PBEsol predicts that YSc4N5 (Immm) (+1.6% biaxial strain in the (001) plane) has a cell volume per atom of 12.1 Å³/atom.
HSE06@PBE gives ordered Ga<sub>0.8</sub>Al<sub>0.2</sub>As<sub>0.6</sub>Sb<sub>0.4</sub> (Cm, #8) (-0.8% biaxial strain in the (001) plane) a calculated band gap of 0.69 eV.
GFN1-xTB (tight binding) predicts that bct elemental tin (I4/mmm, #139) (started as I4/mmm) has a cell volume per atom of 19.8 Å³/atom. Experimentally, it has a volume of 29.51 Å³/atom (diffraction).
PBE+D4 predicts that ordered Ga<sub>0.75</sub>Al<sub>0.25</sub>N (R-3m, #166) has a conduction-band effective mass of 0.26 m_0.
mBJ predicts that ordered Cs<sub>0.5</sub>Na<sub>0.5</sub>O<sub>4</sub>I (R-3m, #166) has a conduction-band effective mass of 1.02 m_0.
PET-OMAD-S (machine-learned potential) predicts that Li<sub>4</sub>NbO<sub>4</sub> (I4/m, #87) (+1% biaxial strain in the (001) plane) has a cell volume per atom of 10.7 Å³/atom.
PBEsol gives MgPbSn (Fmmm, #69) (on the lattice of AgPbSn) a density of states within about 0.2 eV of the Fermi energy of 0.458 states/eV per atom.
WC predicts that a two-dimensional (2D) nanosheet of Ta<sub>2</sub>PdS<sub>6</sub> (+1.5% biaxial strain in its plane) has a vacuum work function of 5.60 eV.
LAK gives RhRu<sub>2</sub>Al<sub>3</sub> (P-3m1, #164) a cell volume per atom of 13.6 Å³/atom.
PBE predicts that CsKAgScCl<sub>6</sub> (P4/nmm, #129) (remark: doubtful) has a conduction-band effective mass of 2.80 m_0.
PET-OMat-S (machine-learned potential) gives WGeSi (I4mm, #107) (remark: without LO-TO splitting) an ω<sub>max</sub>(Γ) of 350 cm-1.
PBEsol predicts that ordered Mg<sub>0.5</sub>Zn<sub>0.5</sub>O (P3m1, #156) (-1% uniaxial strain along [0001]) has a cell volume per atom of 11.8 Å³/atom.